Experiment gives Ni31Si12 (P321) a volume of 11.01 Å³/atom (diffraction). At the PBE0 level, γ-Ni31Si12 shows a V/N of 10.6 Å^3/atom.
Experiment gives CaMgSi2O6 (C2/c) a volume of 10.98 Å³/atom (diffraction). According to LAK, diopside (CaMgSi2O6) (C2/c) has a V/N of 11.0 Å^3/atom.
At the LAK level, titanium tin carbide MAX phase (No. 194) shows a V/N of 15.3 Å^3/atom.
When CoSb3 (Im-3) is measured, the volume is 23.05 Å³/atom (diffraction). According to HSE06 hybrid DFT, cobalt triantimonide skutterudite has a V/N of 22.8 Å^3/atom.